{"compound": "IrInScO6", "space_group": "P321, #150", "method": "r²SCAN", "K0 [GPa]": 168}
{"compound": "RuCo3", "space_group": "Pm-3m, #221", "method": "r²SCAN", "K0 [GPa]": 207}
{"compound": "WTm6O12", "space_group": "R-3, #148", "method": "r2SCAN+rVV10", "K0 [GPa]": 174}
{"compound": "RuSn7Pb8Te16", "space_group": "Cm, #8", "method": "r2SCAN+rVV10", "K0 [GPa]": 37}
{"compound": "InNiSm", "space_group": "P-62m, #189", "method": "r²SCAN", "K0 [GPa]": 88}
{"compound": "Cu2ZrP2", "space_group": "P-3m1, #164", "method": "PBEsol", "K0 [GPa]": 146}
{"compound": "Cu4BaP2", "space_group": "R-3m, #166", "method": "r²SCAN", "K0 [GPa]": 94}
{"compound": "ScAsO3", "space_group": "R3m", "method": "r2SCAN+rVV10", "K0 [GPa]": 96}
{"compound": "AlGa3Pd9Mn3", "space_group": "P4/mmm, #123", "method": "r²SCAN", "K0 [GPa]": 160}
{"compound": "langasite-type NbAl3Ca3Si2O14", "method": "r²SCAN", "K0 [GPa]": 113}
{"compound": "Cu2SiTe3", "space_group": "Cc, #9", "method": "r2SCAN+rVV10", "K0 [GPa]": 62}
{"compound": "VTi2C2", "space_group": "C2/m, #12", "method": "r²SCAN", "K0 [GPa]": 197}
{"compound": "CaSrSiO4", "space_group": "Pnma, #62", "method": "r²SCAN", "K0 [GPa]": 88}
{"compound": "Ni16Sn15MoO48", "space_group": "P1", "method": "r2SCAN+U", "K0 [GPa]": 183}
{"compound": "HgCaBaTe3", "space_group": "Cmcm, #63", "method": "r2SCAN+rVV10", "K0 [GPa]": 31}
{"compound": "V3TaC", "space_group": "C2/m, #12", "method": "r²SCAN", "K0 [GPa]": 221}
{"compound": "Ba2B2O5", "space_group": "P21/c, #14", "method": "r²SCAN", "K0 [GPa]": 66}
{"compound": "Cu2InAlSe4", "space_group": "I-4", "method": "r2SCAN+rVV10", "K0 [GPa]": 69}
{"compound": "ordered In0.5GaAl0.5O3", "space_group": "P-1, #2", "method": "r2SCAN+rVV10", "K0 [GPa]": 173}
{"compound": "ScZn4Ba3LiSi4TeO20", "space_group": "C2, #5", "method": "r²SCAN", "K0 [GPa]": 96}
{"compound": "Ca4Fe9O17", "space_group": "P1", "method": "r2SCAN+U", "K0 [GPa]": 145}
{"compound": "In7Te10", "space_group": "R32, #155", "method": "r2SCAN+rVV10", "K0 [GPa]": 20}
{"compound": "scheelite VLuO4", "method": "r2SCAN+rVV10", "K0 [GPa]": 171, "expt.": "VLuO4 (I41/amd): bulk modulus 147 GPa (powder, high-pressure X-ray diffraction in methanol-ethanol)"}
{"compound": "ordered In0.25Al0.75Sb", "space_group": "P-43m, #215", "method": "r2SCAN+rVV10", "K0 [GPa]": 54}
{"compound": "Heusler ScCu2Ga", "space_group": "Fm-3m", "method": "r²SCAN", "K0 [GPa]": 119}
{"compound": "MoTiB", "space_group": "Cmcm, #63", "method": "r2SCAN+rVV10", "K0 [GPa]": 237}
{"compound": "ordered MgSe0.8S0.2", "space_group": "Immm, #71", "method": "r2SCAN+rVV10", "K0 [GPa]": 70}
{"compound": "Mo15Tl3Se19", "space_group": "P21/m, #11", "method": "r²SCAN", "K0 [GPa]": 41}
{"compound": "spinel Sc2ZnS4", "method": "r2SCAN+rVV10", "K0 [GPa]": 85}
{"compound": "Zr12Ca7RaO32", "space_group": "Cm, #8", "method": "r²SCAN", "K0 [GPa]": 116}
{"compound": "Th3As4", "space_group": "I-43d", "method": "r2SCAN+rVV10", "K0 [GPa]": 105}
{"compound": "Y4AsSe3", "space_group": "I4/mmm, #139", "method": "r2SCAN+rVV10", "K0 [GPa]": 85}